Calculated properties

Q: What does HISS+SOC give for Cd2Zn3Se3Te2 in R3m (under biaxial strain of +0.5% in the (11-20) plane)?
A: The theoretical lowest direct band-gap energy E_dir is 0.909 eV, the E_strain is 0.420 meV per atom and the average in-plane stress (tensile positive) is 0.495 GPa.

Task: estimate the DFT (PBEsol) result for TiPtPd2 in Cmcm.
Answer: resistivity ρ at 300 K 27.3 uOhm cm

Task: estimate the hybrid DFT (HSE06) result for sodium disulfide in Immm.
Answer: theoretical electronic band gap 2.18 eV

Q: What does DFT (PBEsol) give for In2Al2N3As in P-4m2?
A: The theoretical electronic band gap is 0.00 eV.

Q: What does PET-OMat-S (machine-learned potential) give for RhAg4 in I4/m (under uniaxial strain of +2.4% in the [001] direction)?
A: The E_strain is 1.882 meV per atom and the longitudinal stress in uniaxial tension (+) or compression (−) is 1.589 GPa.

Task: estimate the DFT (PBEsol) result for ReAlSn in I4mm (remark: doubtful: the gap is so narrow that the bands may be inverted).
Answer: effective mass of electrons 0.39 mₑ

Task: estimate the DFT (r2SCAN) result for magnesium gallate in Cmcm (lattice parameters set to MgAl2O4 values) (remark: without LO-TO splitting).
Answer: ω_max(Γ) 809 cm-1
Measurements on unstrained MgGa2O4 (alloy, Fd-3m) find a highest zone-centre phonon of 752.2 cm⁻¹ (Raman).

Task: estimate the GFN1-xTB (tight binding) result for silicon-III (under biaxial strain of -0.5% in the (111) plane).
Answer: average volume per atom 20.0 Å³ per atom
In experiments on unstrained Si (Ia-3), the volume is 18.26 Å³/atom (diffraction).

Task: estimate the DFT (PBEsol) result for Nb8Pd in I4/mmm.
Answer: C33 269.4 GPa, C44 48.82 GPa, Poisson's ratio (Voigt–Reuss–Hill average) 0.370, longitudinal acoustic velocity (polycrystalline average) 5.375 km s⁻¹, aggregate shear-wave velocity VS 2.441 km s⁻¹ and θD^el 317.3 K

Q: What does DFT (PBEsol) give for ZrTi3Sb2P2 in P3m1?
A: The average DOS within approximately ±0.2 eV of the Fermi level is 0.316 states/eV per atom, the Voigt–Reuss–Hill shear modulus is 74.99 GPa, the E_VRH is 187.5 GPa, the C11 is 191.6 GPa, the C12 is 79.75 GPa and the C13 is 95.61 GPa.

Task: estimate the DFT (PBEsol) result for Pt2SeS in Fmmm (under uniaxial strain of -2.25% in the [100] direction) (remark: without LO-TO splitting).
Answer: ω_max(Γ) 399 cm-1

Task: estimate the DFT (LDA) result for HfSiC2 in P6_3mc.
Answer: E_form -0.05 eV/atom

Q: What does hybrid DFT (HSE06) give for CdLa2N2 in I4/mmm (remark: doubtful: it includes the strain energy of another functional's geometry)?
A: The E_form is -0.95 eV/atom.

Task: estimate the PBE0 result for Cu2ZnSiSSe3 in Cm (+0.8% biaxial strain in the (001) plane).
Answer: theoretical electronic band gap 2.40 eV

Q: What does rigid-ion Morse (force field) give for delafossite ScCuO2 in R-3m?
A: The average volume per atom is 12.7 Å³ per atom.
As measured, ScCuO2 (R-3m) has a volume of 12.75 Å³/atom (diffraction).

Q: What does DFT (r2SCAN) give for Al3GaO6 in Pc (under uniaxial strain of -2% in the [010] direction)?
A: The longest O bond length in the first coordination shell is 2.194 Å and the mean ε_trans is 0.492 %.

Q: What does DFT (PBEsol) give for Y4Se3S3 in Pmc2_1?
A: The B0 is 74 GPa.

Q: What does DFT (r2SCAN) give for NbW in Pm-3m?
A: The average volume per atom is 16.8 Å³ per atom.

Task: estimate the HISS result for ZnGePAs in R3m.
Answer: average volume per atom 21.2 Å³ per atom

Task: estimate the PET-MAD-S 1.6+D3(BJ) (machine-learned potential) result for Cd5HgSe3Te3 in P3m1.
Answer: E_form -0.56 eV/atom

Q: What does SOGGA give for L12 Ni3Co (under biaxial strain of +1.6% in the (001) plane)?
A: The average DOS within approximately ±0.2 eV of the Fermi level is 1.533 states/eV per atom, the avg. Fermi velocity vF is 2.168 10⁵ m/s, the spin polarization near the Fermi level is -79.36 %, the highest spin moment of any atom is 1.687 Bohr magnetons, the E_strain is 4.779 meV per atom and the average in-plane stress (tensile positive) is 4.375 GPa.
Experimentally, unstrained Ni3Co (alloy, Fm-3m) has an ordered moment of 1.9 μB (for Co, neutron diffuse scattering).

Task: estimate the DFT (r2SCAN) result for Ge2LaNbO6 in R3.
Answer: theoretical lowest direct band-gap energy E_dir 2.768 eV

Q: What does TASK give for TaNb4CN4 in P3m1?
A: The average DOS within approximately ±0.2 eV of the Fermi level is 0.266 states/eV per atom.

Q: What does GAM give for WTaRu6 in P-6m2?
A: The average DOS within approximately ±0.2 eV of the Fermi level is 1.414 states/eV per atom.